Mo2 V3 (R-3m), uniaxial strain ε = -0.75% along [0001] by TM -> volume per atom 14.1 Å^3/atom
BaSrPt (I4mm) by PET-MAD-S 1.6 (machine-learned potential) -> volume per atom 36.3 Å^3/atom
Al1 Cd1 Ga1 Se3 Te1 (P1) by r²SCAN+SOC -> volume per atom 27.9 Å^3/atom
InAl6P7 (Imm2) by r2SCAN -> volume per atom 21.2 Å^3/atom
Cu1 Ir1 Zn4 (I4/mmm) by BEEF-vdW -> volume per atom 17.3 Å^3/atom
stannite Cu2CdSnS4 (I-42m) by HSE06 -> volume per atom 21.5 Å^3/atom
Mn1 Ta1 V2 (Immm) by r²SCAN+rVV10 -> volume per atom 13.6 Å^3/atom
Ir1 Ta1 (Cmcm) by r2SCAN -> volume per atom 16.4 Å^3/atom; vs observed: Ir1 Ta1 (Pmma): volume 15.47 Å³/atom (diffraction)